First-principles data

Within rigid-ion Morse (force field), TiMg<sub>2</sub>GeO<sub>6</sub> (space group R3, no. 146) ((0001) biaxial strain, ε = +1%) is found to have an energy relative to the unstrained cell of 2.703 meV/atom and a mean in-plane stress, positive in tension of 4.191 GPa.
Co<sub>3</sub>Mn (space group R-3m, no. 166) was studied in r2SCAN, where its net magnetic moment equals 2.27 μB/atom. Measurements on Co0.75Mn0.25 (alloy, Fm-3m) find a saturation moment per atom of 0.5 μB (magnetisation).
Within HSEsol, AlGaCu<sub>2</sub>O<sub>4</sub> (space group P-3m1, no. 164) ((0001) biaxial strain, ε = +2%) is found to have a theoretical band gap of 2.75 eV. In experiments on unstrained CuAl0.5Ga0.5O2 (alloy, R-3m), the band gap is 2.84 eV (optical absorption).
Ni<sub>4</sub>GeSi<sub>3</sub> (space group R3, no. 146) was studied in PBE, where its density of states within about 0.2 eV of the Fermi level equals 0.341 states/eV per atom.
Within GLLB-SC, HfSi<sub>5</sub>N<sub>8</sub> (space group I-4, no. 82) is found to have a hole mass (harmonic mean over directions) of 1.868 m_e.
Sn3GeTe3Se (space group R3m) (-2% biaxial strain in the (0001) plane) was studied in r2SCAN, where its theoretical smallest direct gap equals 0.189 eV.
TiZrPb<sub>2</sub>O<sub>6</sub> (space group R3m, no. 160) (under uniaxial strain of -3% in the [0001] direction) was studied in GLLB-SC, where its theoretical smallest direct gap equals 4.357 eV.
Within PBE+D3(BJ), In<sub>2</sub>PI (space group R3m, no. 160) (constrained to the In<sub>2</sub>PBr lattice) is found to have a theoretical smallest direct gap of 1.103 eV.